With PBE+D3(BJ), we obtain for PbSi<sub>4</sub>C<sub>5</sub> [I-4, #82] a mean electron mass of 0.35 m_e.
With PBE+D3(BJ), we obtain for CdI2-type MgI<sub>2</sub> a bulk modulus of 18 GPa.
With r2SCAN, we obtain for HfGe2 [Cmcm] (+1% biaxial strain in the (001) plane) a volume of 18.0 Å³/atom. As measured, unstrained HfGe2 (Cmcm) has a volume of 18.03 Å³/atom (diffraction).
Calculations on a sheet of NiSe with LDA yield a density of states within about 0.2 eV of the Fermi level of 1.393 states/eV per atom, a spin polarisation near the Fermi level of -22.15 % and a largest spin moment on one atom of 0.468 μB.
Calculations on HgZn<sub>2</sub>Sn<sub>3</sub>P<sub>6</sub> [P-4m2, #115] ((001) biaxial strain, ε = -3%) with PBE yield a lattice constant a of 3.963 Å, a lattice constant c of 17.92 Å, a density of 5.152 g/cm³, a mean distance to the nearest neighbour of 2.455 Å, a shortest distance from Sn to its first shell of neighbours of 2.524 Å and a longest distance from Sn to its first shell of neighbours of 2.534 Å.
Calculations on SiCN<sub>2</sub>H<sub>5</sub>BrCl<sub>2</sub> [Pmm2, #25] (pressure: 0.5 GPa) with r2SCAN yield a theoretical smallest direct gap of 1.357 eV.
With PBEsol, we obtain for Ta2AsP [Imm2] (+1.6% biaxial strain in the (100) plane) an energy relative to the unstrained cell of 8.193 meV/atom and a mean in-plane stress, positive in tension of 5.080 GPa.
With PBE, we obtain for Pb<sub>5</sub>S<sub>2</sub>Se<sub>3</sub> [R-3m, #166] (uniaxial strain ε = +1.5% along [11-20]) a hole mass (harmonic mean over directions) of 0.141 m_e, an energy relative to the unstrained cell of 1.111 meV/atom and a uniaxial stress, positive in tension of 0.841 GPa.
With PBE, we obtain for HfSi<sub>5</sub>C<sub>6</sub> [P3m1, #156] a hole mass (harmonic mean over directions) of 0.794 m_e.
Calculations on SiGe [I-4m2] (-0.8% biaxial strain in the (001) plane) with PET-OMAD-S (machine-learned potential) yield an energy relative to the unstrained cell of 1.076 meV/atom and a mean in-plane stress, positive in tension of -1.026 GPa.
With PBE, we obtain for Co<sub>10</sub>NiCu [P3m1, #156] (remark: doubtful) a net moment of 1.44 μB/atom.
Calculations on TaMoS<sub>3</sub>Se [P3m1, #156] (uniaxial strain ε = +2% along [1-100]) with r2SCAN+rVV10 yield a theoretical band gap of 0.00 eV.
Calculations on LiIrAl2 [Fm-3m] with PET-OMat-S (machine-learned potential) yield a volume of 13.7 Å³/atom. When it is measured, the volume is 13.54 Å³/atom (diffraction).
With rigid-ion Morse (force field), we obtain for MgZrO<sub>3</sub> [Cm, #8] ((001) biaxial strain, ε = -1.2%) an energy relative to the unstrained cell of 2.990 meV/atom and a mean in-plane stress, positive in tension of -3.311 GPa.
With r2SCAN+D3(BJ), we obtain for In<sub>2</sub>SeS [Pm, #6] a volume of 28.1 Å³/atom.
Calculations on Ag<sub>3</sub>Ni<sub>3</sub>In<sub>2</sub>Sb<sub>2</sub> [Pmm2, #25] with PET-OMat-S (machine-learned potential) yield a volume of 20.0 Å³/atom.
Calculations on BaRh<sub>2</sub>Ge<sub>2</sub> [I4/mmm, #139] with r2SCAN yield a density of states within about 0.2 eV of the Fermi level of 0.253 states/eV per atom.
Calculations on SrGa<sub>2</sub>In<sub>2</sub> [Imm2, #44] ((010) biaxial strain, ε = -0.8%) with PBE+D3(BJ) yield a density of states within about 0.2 eV of the Fermi level of 0.314 states/eV per atom.
Calculations on CuMgO₂ [P3m1] with r2SCAN+rVV10 yield a density of states within about 0.2 eV of the Fermi level of 0.428 states/eV per atom, a spin polarisation near the Fermi level of -73.47 % and a largest spin moment on one atom of 0.601 μB.
Calculations on B<sub>2</sub>CS [R3m, #160] ((11-20) biaxial strain, ε = -2.4%) with GLLB-SC yield a theoretical smallest direct gap of 3.435 eV.
With HSE06@PBE, we obtain for Mg2PCl [R3m] (+2.4% biaxial strain in the (0001) plane, other dimensions held) a theoretical band gap of 1.04 eV.
Calculations on a sheet of SnSSe with PBEsol (remark: doubtful) yield an ionization energy of 6.31 eV.
Calculations on δ-AuSn [P6<sub>3</sub>/mmc, #194] with WC yield a density of states within about 0.2 eV of the Fermi level of 0.327 states/eV per atom and a mean Fermi velocity of 11.50 10⁵ m/s.
Calculations on a 2D form of Sn<sub>3</sub>GeSSe<sub>7</sub> (isotropic in-plane strain of +1%) with PBE yield a hole mass (harmonic mean over directions) of 0.373 m_e, an energy relative to the unstrained cell of 1.957 meV/atom and a mean in-plane stress, positive in tension of 0.762 N/m.